Computed values

compound & space group & case & functional & result & experimental value \\
\hline
Pb2GeSiO8 & P3 & on the lattice of Sn2GeSiO8 & HSE06@PBE & calculated E_gap 3.02 eV & - \\
HfSi4C5 & R3m, no. 160 & - & PET-MAD-S 1.6 (machine-learned potential) & elastic stiffness constant C11 409.5 GPa; elastic stiffness constant C12 109.5 GPa; elastic stiffness constant C13 82.74 GPa; elastic stiffness constant C33 471.0 GPa; elastic stiffness constant C44 -15.05 GPa & - \\
WReSe4 & P-6m2 & - & r2SCAN+rVV10 & net spin moment 0.16 μB/atom & - \\
SnMo3Se8 & Imm2, no. 44 & - & PBE+D3(BJ) & crystallographic density Dx 6.775 g/cm3; average nearest-neighbor distance ⟨dNN⟩ 2.554 angstrom; lattice parameter a 3.344 angstrom; unit-cell edge length b 25.03 angstrom; cell length c 6.081 angstrom; mean Sn-site bond distance (CN = 6) 2.706 angstrom & - \\
Co3Pd5Ni2 & P3m1, no. 156 & at 7.5 GPa & GGA-PBE & N(E) within ~0.2 eV of EF 1.303 states/eV per atom; spin polarization near the Fermi level -67.00 %; largest atomic spin magnetic moment 1.985 Bohr magnetons & - \\
orthorhombic PbF2 & - & - & GGA-PBEsol & harmonic mean of the directional hole effective masses 1.735 m_0 & - \\
Al4PSb3 & P-4m2, no. 115 & +4.5% shear strain between [001] and [110] & PET-MAD-S 1.6 (machine-learned potential) & E_strained − E_unstrained 6.900 meV/atom; σ_shear 1.844 GPa & - \\
Nb2MoS5Se & - & sheet & PET-MAD-S 1.6 (machine-learned potential) & E_f -1.10 eV atom⁻¹ & - \\
ScGaAlN3 & Imm2 & - & GGA-PBEsol & E_f -1.15 eV atom⁻¹ & - \\
cinnabar-phase CdTe & - & - & MACE-MPA-0 (machine-learned potential) & VRH shear modulus G 16.97 GPa; isotropic Young's modulus in the Voigt–Reuss–Hill (VRH) scheme 44.86 GPa; energy difference ΔE with respect to the wurtzite phase 105.7 meV/atom; Poisson's ratio (Hill) 0.322; polycrystalline longitudinal elastic wave velocity vl 3.230 km s⁻¹; polycrystalline shear wave velocity 1.655 km s⁻¹ & CdTe (F-43m): shear modulus = 14 GPa (polycrystal, 298 K), Young's modulus = 37.3 GPa; CdTe (zincblende, F-43m): Poisson's ratio = 0.41, longitudinal speed of sound = 3.4 km/s (300 K), transverse speed of sound = 1.7 km/s (300 K) \\
CoCuSn2 & P-3m1, no. 164 & -0.5% biaxial strain in the (11-20) plane & PET-MAD-S 1.6 (machine-learned potential) & E_strained − E_unstrained 0.388 meV/atom; avg. in-plane stress (+ = tension) -0.700 GPa & - \\
In2NSb & P-4m2, no. 115 & - & PET-MAD-S 1.6 (machine-learned potential) & bulk modulus B 71 GPa & - \\
HgTiO3 & R-3c, no. 167 & +1% uniaxial strain along [1-100] & GGA-PBE & calculated smallest direct gap 1.435 eV & - \\
In2GeHfO7 & Cm, no. 8 & +3% biaxial strain in the (001) plane & GGA-PBEsol & lattice parameter a 6.881 angstrom; unit-cell edge length b 9.176 angstrom; cell length c 5.146 angstrom; crystallographic density Dx 6.207 g/cm3; average nearest-neighbor distance ⟨dNN⟩ 1.897 angstrom; shortest center-to-vertex distance in the Ge coordination polyhedron 1.745 angstrom & - \\
Ru & - & +1% biaxial strain in the (0001) plane & GGA-PBE & mean atomic volume 14.0 A^3/atom & unstrained Ru (P63/mmc): volume = 13.57 Å³/atom (diffraction) \\
Mg & Im-3m, no. 229 & - & GGA-PBE & N(E) within ~0.2 eV of EF 0.380 states/eV per atom; elastic stiffness constant C11 28.11 GPa; elastic stiffness constant C12 35.92 GPa; elastic stiffness constant C44 24.73 GPa & - \\